DFT-r2SCAN predicts that Mg2HgCdS4 (I-42m, tetragonal) has a κ_lat along the a axis at 300 K from the phonon Boltzmann equation in r2SCAN of 4.84 W m⁻¹ K⁻¹, a κL along b at 300 K (r2SCAN, phonon BTE) of 4.84 W m⁻¹ K⁻¹, a lattice thermal conductivity along the c axis at 300 K (BTE, r2SCAN) of 2.16 W m⁻¹ K⁻¹, a phonon mean free path at 50% cumulative lattice thermal conductivity at 300 K (BTE, r2SCAN) of 17.0 nm, a lattice contribution to the thermal conductivity at 300 K (directional average, single isotope per element, r2SCAN + BTE) of 4.01 W m⁻¹ K⁻¹ and a proportion of heat-carrying phonon scattering due to four-phonon interactions in an r2SCAN BTE calculation at 300 K of 22.9 %. r2SCAN+rVV10 predicts that Ba2Cu2ThTe5 (C2/m, monoclinic) has a κ_lat along the a axis at 300 K from the phonon Boltzmann equation in r2SCAN of 1.15 W m⁻¹ K⁻¹, a κL along b at 300 K (r2SCAN, phonon BTE) of 2.06 W m⁻¹ K⁻¹, a lattice thermal conductivity along the c axis at 300 K (BTE, r2SCAN) of 1.03 W m⁻¹ K⁻¹, a phonon mean free path at 50% cumulative lattice thermal conductivity at 300 K (BTE, r2SCAN) of 23.1 nm, a lattice contribution to the thermal conductivity at 300 K (directional average, single isotope per element, r2SCAN + BTE) of 1.42 W m⁻¹ K⁻¹ and a proportion of heat-carrying phonon scattering due to four-phonon interactions in an r2SCAN BTE calculation at 300 K of 8.8 %. r2SCAN+rVV10 gives SrCu3Se3 (R-3, rhombohedral) (remark: without scattering by electrons; metallic, and in good metals electrons carry most of the heat; the lattice part leaves out scattering by electrons, so may be too high) a κ_lat along the a axis at 300 K from the phonon Boltzmann equation in r2SCAN of 1.26 W m⁻¹ K⁻¹, a κL along b at 300 K (r2SCAN, phonon BTE) of 1.26 W m⁻¹ K⁻¹, a lattice thermal conductivity along the c axis at 300 K (BTE, r2SCAN) of 1.03 W m⁻¹ K⁻¹, a lattice contribution to the thermal conductivity at 300 K (directional average, single isotope per element, r2SCAN + BTE) of 1.18 W m⁻¹ K⁻¹ and a max. principal κL (300 K, BTE, r2SCAN) of 1.26 W m⁻¹ K⁻¹. DFT-r2SCAN gives double perovskite strontium yttrium tantalate a κ_lat along the a axis at 300 K from the phonon Boltzmann equation in r2SCAN of 3.02 W m⁻¹ K⁻¹, a κL along b at 300 K (r2SCAN, phonon BTE) of 3.00 W m⁻¹ K⁻¹, a lattice thermal conductivity along the c axis at 300 K (BTE, r2SCAN) of 3.18 W m⁻¹ K⁻¹, a phonon mean free path at 50% cumulative lattice thermal conductivity at 300 K (BTE, r2SCAN) of 25.0 nm, a lattice contribution to the thermal conductivity at 300 K (directional average, single isotope per element, r2SCAN + BTE) of 3.11 W m⁻¹ K⁻¹ and a proportion of heat-carrying phonon scattering due to four-phonon interactions in an r2SCAN BTE calculation at 300 K of 11.2 %. DFT-r2SCAN gives NdSiBO5 (P31, trigonal) a κ_lat along the a axis at 300 K from the phonon Boltzmann equation in r2SCAN of 3.79 W m⁻¹ K⁻¹, a κL along b at 300 K (r2SCAN, phonon BTE) of 3.79 W m⁻¹ K⁻¹, a lattice thermal conductivity along the c axis at 300 K (BTE, r2SCAN) of 6.14 W m⁻¹ K⁻¹, a phonon mean free path at 50% cumulative lattice thermal conductivity at 300 K (BTE, r2SCAN) of 51.3 nm, a lattice contribution to the thermal conductivity at 300 K (directional average, single isotope per element, r2SCAN + BTE) of 4.62 W m⁻¹ K⁻¹ and a proportion of heat-carrying phonon scattering due to four-phonon interactions in an r2SCAN BTE calculation at 300 K of 4.7 %. DFT-r2SCAN gives CdZn4O5 (I-4m2) a κ_lat along the a axis at 300 K from the phonon Boltzmann equation in r2SCAN of 18.78 W m⁻¹ K⁻¹, a κL along b at 300 K (r2SCAN, phonon BTE) of 18.78 W m⁻¹ K⁻¹, a lattice thermal conductivity along the c axis at 300 K (BTE, r2SCAN) of 8.03 W m⁻¹ K⁻¹, a phonon mean free path at 50% cumulative lattice thermal conductivity at 300 K (BTE, r2SCAN) of 33.5 nm, a lattice contribution to the thermal conductivity at 300 K (directional average, single isotope per element, r2SCAN + BTE) of 16.27 W m⁻¹ K⁻¹ and a proportion of heat-carrying phonon scattering due to four-phonon interactions in an r2SCAN BTE calculation at 300 K of 16.0 %. r2SCAN+rVV10 gives Mg3Al2Se6 (R3, rhombohedral) a κ_lat along the a axis at 300 K from the phonon Boltzmann equation in r2SCAN of 4.32 W m⁻¹ K⁻¹, a κL along b at 300 K (r2SCAN, phonon BTE) of 4.32 W m⁻¹ K⁻¹, a lattice thermal conductivity along the c axis at 300 K (BTE, r2SCAN) of 4.66 W m⁻¹ K⁻¹, a phonon mean free path at 50% cumulative lattice thermal conductivity at 300 K (BTE, r2SCAN) of 75.5 nm, a lattice contribution to the thermal conductivity at 300 K (directional average, single isotope per element, r2SCAN + BTE) of 4.53 W m⁻¹ K⁻¹ and a proportion of heat-carrying phonon scattering due to four-phonon interactions in an r2SCAN BTE calculation at 300 K of 8.5 %. DFT-r2SCAN predicts that Cd3ZnSe4 (P-43m, cubic) has a κ_lat along the a axis at 300 K from the phonon Boltzmann equation in r2SCAN of 5.72 W m⁻¹ K⁻¹, a κL along b at 300 K (r2SCAN, phonon BTE) of 5.72 W m⁻¹ K⁻¹, a lattice thermal conductivity along the c axis at 300 K (BTE, r2SCAN) of 5.72 W m⁻¹ K⁻¹, a phonon mean free path at 50% cumulative lattice thermal conductivity at 300 K (BTE, r2SCAN) of 137.9 nm, a lattice contribution to the thermal conductivity at 300 K (directional average, single isotope per element, r2SCAN + BTE) of 5.80 W m⁻¹ K⁻¹ and a proportion of heat-carrying phonon scattering due to four-phonon interactions in an r2SCAN BTE calculation at 300 K of 24.3 %. r2SCAN+rVV10 gives CrPSe3 (C2/m) (remark: without scattering by spins) a κ_lat along the a axis at 300 K from the phonon Boltzmann equation in r2SCAN of 1.51 W m⁻¹ K⁻¹, a κL along b at 300 K (r2SCAN, phonon BTE) of 3.78 W m⁻¹ K⁻¹, a lattice thermal conductivity along the c axis at 300 K (BTE, r2SCAN) of 3.81 W m⁻¹ K⁻¹, a lattice contribution to the thermal conductivity at 300 K (directional average, single isotope per element, r2SCAN + BTE) of 2.85 W m⁻¹ K⁻¹ and a max. principal κL (300 K, BTE, r2SCAN) of 3.82 W m⁻¹ K⁻¹. DFT-r2SCAN gives Cu2Al2TeS3 (C2, monoclinic) a κ_lat along the a axis at 300 K from the phonon Boltzmann equation in r2SCAN of 6.33 W m⁻¹ K⁻¹, a κL along b at 300 K (r2SCAN, phonon BTE) of 5.03 W m⁻¹ K⁻¹, a lattice thermal conductivity along the c axis at 300 K (BTE, r2SCAN) of 5.94 W m⁻¹ K⁻¹, a phonon mean free path at 50% cumulative lattice thermal conductivity at 300 K (BTE, r2SCAN) of 165.3 nm, a lattice contribution to the thermal conductivity at 300 K (directional average, single isotope per element, r2SCAN + BTE) of 5.80 W m⁻¹ K⁻¹ and a proportion of heat-carrying phonon scattering due to four-phonon interactions in an r2SCAN BTE calculation at 300 K of 12.7 %. DFT-r2SCAN gives δ′-strontium metasilicate (P21/c, monoclinic) a κ_lat along the a axis at 300 K from the phonon Boltzmann equation in r2SCAN of 2.39 W m⁻¹ K⁻¹, a κL along b at 300 K (r2SCAN, phonon BTE) of 2.22 W m⁻¹ K⁻¹, a lattice thermal conductivity along the c axis at 300 K (BTE, r2SCAN) of 2.29 W m⁻¹ K⁻¹, a phonon mean free path at 50% cumulative lattice thermal conductivity at 300 K (BTE, r2SCAN) of 26.7 nm, a lattice contribution to the thermal conductivity at 300 K (directional average, single isotope per element, r2SCAN + BTE) of 2.21 W m⁻¹ K⁻¹ and a proportion of heat-carrying phonon scattering due to four-phonon interactions in an r2SCAN BTE calculation at 300 K of 11.7 %. DFT-r2SCAN gives scheelite-type ScVO4 (I41/a) a κ_lat along the a axis at 300 K from the phonon Boltzmann equation in r2SCAN of 6.10 W m⁻¹ K⁻¹, a κL along b at 300 K (r2SCAN, phonon BTE) of 6.10 W m⁻¹ K⁻¹, a lattice thermal conductivity along the c axis at 300 K (BTE, r2SCAN) of 4.17 W m⁻¹ K⁻¹, a phonon mean free path at 50% cumulative lattice thermal conductivity at 300 K (BTE, r2SCAN) of 7.6 nm, a lattice contribution to the thermal conductivity at 300 K (directional average, single isotope per element, r2SCAN + BTE) of 5.46 W m⁻¹ K⁻¹ and a proportion of heat-carrying phonon scattering due to four-phonon interactions in an r2SCAN BTE calculation at 300 K of 4.2 %. r2SCAN+rVV10 gives Zn3BeTe4 (P-43m, cubic) a κ_lat along the a axis at 300 K from the phonon Boltzmann equation in r2SCAN of 16.42 W m⁻¹ K⁻¹, a κL along b at 300 K (r2SCAN, phonon BTE) of 16.42 W m⁻¹ K⁻¹, a lattice thermal conductivity along the c axis at 300 K (BTE, r2SCAN) of 16.42 W m⁻¹ K⁻¹, a phonon mean free path at 50% cumulative lattice thermal conductivity at 300 K (BTE, r2SCAN) of 285.4 nm, a lattice contribution to the thermal conductivity at 300 K (directional average, single isotope per element, r2SCAN + BTE) of 17.26 W m⁻¹ K⁻¹ and a proportion of heat-carrying phonon scattering due to four-phonon interactions in an r2SCAN BTE calculation at 300 K of 15.7 %. DFT-r2SCAN predicts that Sr3P2 (strontium phosphide) (I-42d, tetragonal) has a κ_lat along the a axis at 300 K from the phonon Boltzmann equation in r2SCAN of 1.17 W m⁻¹ K⁻¹, a κL along b at 300 K (r2SCAN, phonon BTE) of 1.17 W m⁻¹ K⁻¹, a lattice thermal conductivity along the c axis at 300 K (BTE, r2SCAN) of 1.21 W m⁻¹ K⁻¹, a phonon mean free path at 50% cumulative lattice thermal conductivity at 300 K (BTE, r2SCAN) of 31.5 nm, a lattice contribution to the thermal conductivity at 300 K (directional average, single isotope per element, r2SCAN + BTE) of 1.18 W m⁻¹ K⁻¹ and a proportion of heat-carrying phonon scattering due to four-phonon interactions in an r2SCAN BTE calculation at 300 K of 7.2 %. r2SCAN+rVV10 predicts that K2SnTe5 (I4/mcm, tetragonal) has a κ_lat along the a axis at 300 K from the phonon Boltzmann equation in r2SCAN of 0.55 W m⁻¹ K⁻¹, a κL along b at 300 K (r2SCAN, phonon BTE) of 0.55 W m⁻¹ K⁻¹, a lattice thermal conductivity along the c axis at 300 K (BTE, r2SCAN) of 1.17 W m⁻¹ K⁻¹, a phonon mean free path at 50% cumulative lattice thermal conductivity at 300 K (BTE, r2SCAN) of 14.0 nm, a lattice contribution to the thermal conductivity at 300 K (directional average, single isotope per element, r2SCAN + BTE) of 0.77 W m⁻¹ K⁻¹ and a proportion of heat-carrying phonon scattering due to four-phonon interactions in an r2SCAN BTE calculation at 300 K of 11.0 %. DFT-r2SCAN gives Sr(N3)2 (strontium azide) (Fddd, orthorhombic) a κ_lat along the a axis at 300 K from the phonon Boltzmann equation in r2SCAN of 1.62 W m⁻¹ K⁻¹, a κL along b at 300 K (r2SCAN, phonon BTE) of 1.83 W m⁻¹ K⁻¹, a lattice thermal conductivity along the c axis at 300 K (BTE, r2SCAN) of 1.26 W m⁻¹ K⁻¹, a phonon mean free path at 50% cumulative lattice thermal conductivity at 300 K (BTE, r2SCAN) of 8.2 nm, a lattice contribution to the thermal conductivity at 300 K (directional average, single isotope per element, r2SCAN + BTE) of 1.57 W m⁻¹ K⁻¹ and a proportion of heat-carrying phonon scattering due to four-phonon interactions in an r2SCAN BTE calculation at 300 K of 47.0 %. DFT-r2SCAN gives RaPb3O4 (P-62c, hexagonal) a κ_lat along the a axis at 300 K from the phonon Boltzmann equation in r2SCAN of 0.73 W m⁻¹ K⁻¹, a κL along b at 300 K (r2SCAN, phonon BTE) of 0.73 W m⁻¹ K⁻¹, a lattice thermal conductivity along the c axis at 300 K (BTE, r2SCAN) of 2.44 W m⁻¹ K⁻¹, a phonon mean free path at 50% cumulative lattice thermal conductivity at 300 K (BTE, r2SCAN) of 18.8 nm, a lattice contribution to the thermal conductivity at 300 K (directional average, single isotope per element, r2SCAN + BTE) of 1.31 W m⁻¹ K⁻¹ and a proportion of heat-carrying phonon scattering due to four-phonon interactions in an r2SCAN BTE calculation at 300 K of 18.3 %. DFT-r2SCAN gives Cu2ZnSnTeSe3 (Cm, monoclinic) (remark: without scattering by electrons) a κ_lat along the a axis at 300 K from the phonon Boltzmann equation in r2SCAN of 6.78 W m⁻¹ K⁻¹, a κL along b at 300 K (r2SCAN, phonon BTE) of 6.43 W m⁻¹ K⁻¹, a lattice thermal conductivity along the c axis at 300 K (BTE, r2SCAN) of 6.31 W m⁻¹ K⁻¹, a lattice contribution to the thermal conductivity at 300 K (directional average, single isotope per element, r2SCAN + BTE) of 6.47 W m⁻¹ K⁻¹ and a max. principal κL (300 K, BTE, r2SCAN) of 6.78 W m⁻¹ K⁻¹. DFT-r2SCAN predicts that Cu2SiSeS2 (Imm2, orthorhombic) has a κ_lat along the a axis at 300 K from the phonon Boltzmann equation in r2SCAN of 6.16 W m⁻¹ K⁻¹, a κL along b at 300 K (r2SCAN, phonon BTE) of 4.52 W m⁻¹ K⁻¹, a lattice thermal conductivity along the c axis at 300 K (BTE, r2SCAN) of 4.06 W m⁻¹ K⁻¹, a phonon mean free path at 50% cumulative lattice thermal conductivity at 300 K (BTE, r2SCAN) of 143.3 nm, a lattice contribution to the thermal conductivity at 300 K (directional average, single isotope per element, r2SCAN + BTE) of 4.97 W m⁻¹ K⁻¹ and a proportion of heat-carrying phonon scattering due to four-phonon interactions in an r2SCAN BTE calculation at 300 K of 14.7 %. DFT-r2SCAN gives ZnAl2Te4 (zinc aluminum telluride) (I-4, tetragonal) a κ_lat along the a axis at 300 K from the phonon Boltzmann equation in r2SCAN of 6.01 W m⁻¹ K⁻¹, a κL along b at 300 K (r2SCAN, phonon BTE) of 6.01 W m⁻¹ K⁻¹, a lattice thermal conductivity along the c axis at 300 K (BTE, r2SCAN) of 6.60 W m⁻¹ K⁻¹, a phonon mean free path at 50% cumulative lattice thermal conductivity at 300 K (BTE, r2SCAN) of 100.2 nm, a lattice contribution to the thermal conductivity at 300 K (directional average, single isotope per element, r2SCAN + BTE) of 6.41 W m⁻¹ K⁻¹ and a proportion of heat-carrying phonon scattering due to four-phonon interactions in an r2SCAN BTE calculation at 300 K of 7.9 %. DFT-r2SCAN predicts that Ba3ZrF10 (Cmcm, orthorhombic) has a κ_lat along the a axis at 300 K from the phonon Boltzmann equation in r2SCAN of 0.85 W m⁻¹ K⁻¹, a κL along b at 300 K (r2SCAN, phonon BTE) of 0.65 W m⁻¹ K⁻¹, a lattice thermal conductivity along the c axis at 300 K (BTE, r2SCAN) of 1.18 W m⁻¹ K⁻¹, a phonon mean free path at 50% cumulative lattice thermal conductivity at 300 K (BTE, r2SCAN) of 1.4 nm, a lattice contribution to the thermal conductivity at 300 K (directional average, single isotope per element, r2SCAN + BTE) of 0.89 W m⁻¹ K⁻¹ and a proportion of heat-carrying phonon scattering due to four-phonon interactions in an r2SCAN BTE calculation at 300 K of 23.1 %. DFT-r2SCAN gives Sr3SiO5 (P4/ncc) a κ_lat along the a axis at 300 K from the phonon Boltzmann equation in r2SCAN of 1.93 W m⁻¹ K⁻¹, a κL along b at 300 K (r2SCAN, phonon BTE) of 1.93 W m⁻¹ K⁻¹, a lattice thermal conductivity along the c axis at 300 K (BTE, r2SCAN) of 1.54 W m⁻¹ K⁻¹, a phonon mean free path at 50% cumulative lattice thermal conductivity at 300 K (BTE, r2SCAN) of 6.6 nm, a lattice contribution to the thermal conductivity at 300 K (directional average, single isotope per element, r2SCAN + BTE) of 1.82 W m⁻¹ K⁻¹ and a proportion of heat-carrying phonon scattering due to four-phonon interactions in an r2SCAN BTE calculation at 300 K of 18.1 %. DFT-r2SCAN predicts that Hg2SnSiP4 (I-4) has a κ_lat along the a axis at 300 K from the phonon Boltzmann equation in r2SCAN of 2.12 W m⁻¹ K⁻¹, a κL along b at 300 K (r2SCAN, phonon BTE) of 2.12 W m⁻¹ K⁻¹, a lattice thermal conductivity along the c axis at 300 K (BTE, r2SCAN) of 1.74 W m⁻¹ K⁻¹, a phonon mean free path at 50% cumulative lattice thermal conductivity at 300 K (BTE, r2SCAN) of 93.9 nm, a lattice contribution to the thermal conductivity at 300 K (directional average, single isotope per element, r2SCAN + BTE) of 2.01 W m⁻¹ K⁻¹ and a proportion of heat-carrying phonon scattering due to four-phonon interactions in an r2SCAN BTE calculation at 300 K of 26.4 %. DFT-r2SCAN predicts that CsPN2 (C2/c) has a κ_lat along the a axis at 300 K from the phonon Boltzmann equation in r2SCAN of 6.08 W m⁻¹ K⁻¹, a κL along b at 300 K (r2SCAN, phonon BTE) of 0.84 W m⁻¹ K⁻¹, a lattice thermal conductivity along the c axis at 300 K (BTE, r2SCAN) of 47.76 W m⁻¹ K⁻¹, a phonon mean free path at 50% cumulative lattice thermal conductivity at 300 K (BTE, r2SCAN) of 26.3 nm, a lattice contribution to the thermal conductivity at 300 K (directional average, single isotope per element, r2SCAN + BTE) of 16.59 W m⁻¹ K⁻¹ and a proportion of heat-carrying phonon scattering due to four-phonon interactions in an r2SCAN BTE calculation at 300 K of 19.3 %. r2SCAN+rVV10 gives ZnSc2Se4 spinel a κ_lat along the a axis at 300 K from the phonon Boltzmann equation in r2SCAN of 6.81 W m⁻¹ K⁻¹, a κL along b at 300 K (r2SCAN, phonon BTE) of 6.81 W m⁻¹ K⁻¹, a lattice thermal conductivity along the c axis at 300 K (BTE, r2SCAN) of 6.81 W m⁻¹ K⁻¹, a phonon mean free path at 50% cumulative lattice thermal conductivity at 300 K (BTE, r2SCAN) of 95.0 nm, a lattice contribution to the thermal conductivity at 300 K (directional average, single isotope per element, r2SCAN + BTE) of 6.94 W m⁻¹ K⁻¹ and a proportion of heat-carrying phonon scattering due to four-phonon interactions in an r2SCAN BTE calculation at 300 K of 7.8 %. DFT-r2SCAN gives Cu2ZnSiSe2S2 (C2, monoclinic) a κ_lat along the a axis at 300 K from the phonon Boltzmann equation in r2SCAN of 5.66 W m⁻¹ K⁻¹, a κL along b at 300 K (r2SCAN, phonon BTE) of 5.67 W m⁻¹ K⁻¹, a lattice thermal conductivity along the c axis at 300 K (BTE, r2SCAN) of 5.84 W m⁻¹ K⁻¹, a phonon mean free path at 50% cumulative lattice thermal conductivity at 300 K (BTE, r2SCAN) of 172.3 nm, a lattice contribution to the thermal conductivity at 300 K (directional average, single isotope per element, r2SCAN + BTE) of 5.75 W m⁻¹ K⁻¹ and a proportion of heat-carrying phonon scattering due to four-phonon interactions in an r2SCAN BTE calculation at 300 K of 12.3 %. r2SCAN+rVV10 predicts that InGeTe3 (P-31m, trigonal) has a κ_lat along the a axis at 300 K from the phonon Boltzmann equation in r2SCAN of 2.24 W m⁻¹ K⁻¹, a κL along b at 300 K (r2SCAN, phonon BTE) of 2.24 W m⁻¹ K⁻¹, a lattice thermal conductivity along the c axis at 300 K (BTE, r2SCAN) of 0.76 W m⁻¹ K⁻¹, a phonon mean free path at 50% cumulative lattice thermal conductivity at 300 K (BTE, r2SCAN) of 35.5 nm, a lattice contribution to the thermal conductivity at 300 K (directional average, single isotope per element, r2SCAN + BTE) of 1.76 W m⁻¹ K⁻¹ and a proportion of heat-carrying phonon scattering due to four-phonon interactions in an r2SCAN BTE calculation at 300 K of 7.5 %. In the lab, InGeTe3 (R-3) shows a thermal conductivity of 0.78 W/(m K) (polycrystal, 295 K, laser flash with Dulong-Petit heat capacity) and a thermal conductivity of 0.75 W/(m K) (polycrystal, 95% dense, 295 K, laser flash). DFT-r2SCAN gives PrCrB4 (Pbam) (remark: without scattering by electrons or spins; metallic, and in good metals electrons carry most of the heat; the lattice part leaves out scattering by electrons, so may be too high) a κ_lat along the a axis at 300 K from the phonon Boltzmann equation in r2SCAN of 28.70 W m⁻¹ K⁻¹, a κL along b at 300 K (r2SCAN, phonon BTE) of 25.79 W m⁻¹ K⁻¹, a lattice thermal conductivity along the c axis at 300 K (BTE, r2SCAN) of 44.64 W m⁻¹ K⁻¹, a lattice contribution to the thermal conductivity at 300 K (directional average, single isotope per element, r2SCAN + BTE) of 33.91 W m⁻¹ K⁻¹ and a max. principal κL (300 K, BTE, r2SCAN) of 44.64 W m⁻¹ K⁻¹. DFT-r2SCAN predicts that Be2SnGeAs4 (I-4, tetragonal) has a κ_lat along the a axis at 300 K from the phonon Boltzmann equation in r2SCAN of 31.72 W m⁻¹ K⁻¹, a κL along b at 300 K (r2SCAN, phonon BTE) of 31.72 W m⁻¹ K⁻¹, a lattice thermal conductivity along the c axis at 300 K (BTE, r2SCAN) of 26.57 W m⁻¹ K⁻¹, a phonon mean free path at 50% cumulative lattice thermal conductivity at 300 K (BTE, r2SCAN) of 290.0 nm, a lattice contribution to the thermal conductivity at 300 K (directional average, single isotope per element, r2SCAN + BTE) of 31.63 W m⁻¹ K⁻¹ and a proportion of heat-carrying phonon scattering due to four-phonon interactions in an r2SCAN BTE calculation at 300 K of 6.4 %. r2SCAN+rVV10 predicts that chalcopyrite CdGeP2 (I-42d) has a κ_lat along the a axis at 300 K from the phonon Boltzmann equation in r2SCAN of 14.25 W m⁻¹ K⁻¹, a κL along b at 300 K (r2SCAN, phonon BTE) of 14.25 W m⁻¹ K⁻¹, a lattice thermal conductivity along the c axis at 300 K (BTE, r2SCAN) of 13.69 W m⁻¹ K⁻¹, a phonon mean free path at 50% cumulative lattice thermal conductivity at 300 K (BTE, r2SCAN) of 321.7 nm, a lattice contribution to the thermal conductivity at 300 K (directional average, single isotope per element, r2SCAN + BTE) of 14.59 W m⁻¹ K⁻¹ and a proportion of heat-carrying phonon scattering due to four-phonon interactions in an r2SCAN BTE calculation at 300 K of 12.6 %. When CdGeP2 (I-42d) is measured, the thermal conductivity is 0.11 W/(cm K) (polycrystal, 298.2 K, n-type, stoichiometric) and the thermal conductivity is 11 W/(m K) (300 K). DFT-r2SCAN gives Cd3Hf2O7 (Cmc21, orthorhombic) a κ_lat along the a axis at 300 K from the phonon Boltzmann equation in r2SCAN of 2.54 W m⁻¹ K⁻¹, a κL along b at 300 K (r2SCAN, phonon BTE) of 2.91 W m⁻¹ K⁻¹, a lattice thermal conductivity along the c axis at 300 K (BTE, r2SCAN) of 2.92 W m⁻¹ K⁻¹, a phonon mean free path at 50% cumulative lattice thermal conductivity at 300 K (BTE, r2SCAN) of 21.2 nm, a lattice contribution to the thermal conductivity at 300 K (directional average, single isotope per element, r2SCAN + BTE) of 2.80 W m⁻¹ K⁻¹ and a proportion of heat-carrying phonon scattering due to four-phonon interactions in an r2SCAN BTE calculation at 300 K of 20.6 %. DFT-r2SCAN predicts that SmTiO3Cl (C2/m, monoclinic) has a κ_lat along the a axis at 300 K from the phonon Boltzmann equation in r2SCAN of 2.68 W m⁻¹ K⁻¹, a κL along b at 300 K (r2SCAN, phonon BTE) of 4.15 W m⁻¹ K⁻¹, a lattice thermal conductivity along the c axis at 300 K (BTE, r2SCAN) of 1.60 W m⁻¹ K⁻¹, a phonon mean free path at 50% cumulative lattice thermal conductivity at 300 K (BTE, r2SCAN) of 12.6 nm, a lattice contribution to the thermal conductivity at 300 K (directional average, single isotope per element, r2SCAN + BTE) of 2.77 W m⁻¹ K⁻¹ and a proportion of heat-carrying phonon scattering due to four-phonon interactions in an r2SCAN BTE calculation at 300 K of 10.9 %.